Simulation summary

r²SCAN run on triclinic K3Mn2FeO6 (space group P-1) finished: net spin moment = 0.00 μB per atom
GGA-PBEsol run on Li2MgMn3O8 (space group R-3m), +1.2% uniaxial strain along [0001] finished: net spin moment = 0.64 μB per atom [experimental value: Li2MgMn3O8 (P4332): net moment 0.643 μB/atom (roughly, at 1.8 K, by magnetisation measurements, on a polycrystal)]
PBE+rVV10L run on orthorhombic VNbO4 (space group Cmmm), (010)-plane biaxial strain: +3%, cell clamped out of plane finished: net spin moment = 0.32 μB per atom
revPBE run on Fe4CoNi3 (space group P4mm) finished: net spin moment = 1.70 μB per atom
GGA-PBEsol run on tetragonal ZrVTe8 (space group P422), +1% uniaxial deformation along [110], cell otherwise fixed finished: net spin moment = 0.07 μB per atom
PW91 run on cubic Co4HfAl3 (space group Im-3m) finished: net spin moment = 0.11 μB per atom
HSE run on VS2, ultrathin sheet, isotropic in-plane strain of +2% finished: net spin moment = 0.33 μB per atom
LDA run on NiAs-type CrAs (space group P63/mmc) finished: net spin moment = 1.06 μB per atom [experimental value: CrAs (zincblende, F-43m): saturation moment per atom 1.5 μB (film, 300 K, epitaxial on GaAs(001), field in plane, SQUID magnetometry)]
r²SCAN run on tetragonal Ca2TiCrO6 (space group P4/mmm) finished: net spin moment = 0.20 μB per atom
PBE+U run on hexagonal CuCrGeO4 (space group P6222) finished: net spin moment = 0.43 μB per atom
GGA-PBEsol run on cubic MnSi (space group P213), lattice parameters set to MnGe values finished: net spin moment = 0.52 μB per atom [experimental value: unstrained MnSi (P213): saturation moment per atom 0.2 μB (magnetization measurement)]
GGA-PBE run on CuMnO2 (space group P-1), +2.4% biaxial strain in the (100) plane finished: net spin moment = 0.00 μB per atom
GGA-PBE run on tetragonal Co3Fe2Ni5 (space group P4/mmm) finished: net spin moment = 1.44 μB per atom
PBE+U run on La3PbVO8 (space group Cmcm) finished: net spin moment = 0.00 μB per atom
r²SCAN run on cubic Ba2ZrMoO6 (space group Fm-3m), -3.6% strain applied along the [111] axis finished: net spin moment = 0.20 μB per atom
LDA run on VNbS4, ultrathin sheet, isotropic in-plane strain of +1% finished: net spin moment = 0.00 μB per atom
r²SCAN run on trigonal TaWCo (space group P3m1), lattice parameters set to TaWMo values finished: net spin moment = 0.72 μB per atom
r²SCAN+rVV10 run on trigonal BaEuSi4 (space group P-3m1) finished: net spin moment = 1.15 μB per atom
GGA-PBEsol run on cubic CoCuAl (space group F-43m) finished: net spin moment = 0.00 μB per atom
r²SCAN run on tetragonal TbTe (space group I4/mmm) (remark: not the ground state) finished: net spin moment = 0.00 μB per atom
LDA+U run on grattarolaite (Fe3PO7), (0001)-plane biaxial strain: +2.4%, cell clamped out of plane (remark: not the ground state) finished: net spin moment = 1.36 μB per atom
r²SCAN run on tetragonal Sr2RuNbO6 (space group I4/m) finished: net spin moment = 0.10 μB per atom
LDA run on tetragonal MnFe3 (space group P4/mmm) finished: net spin moment = 1.68 μB per atom
GGA-PBE run on tetragonal Co3Cu (space group P4/mmm) finished: net spin moment = 1.19 μB per atom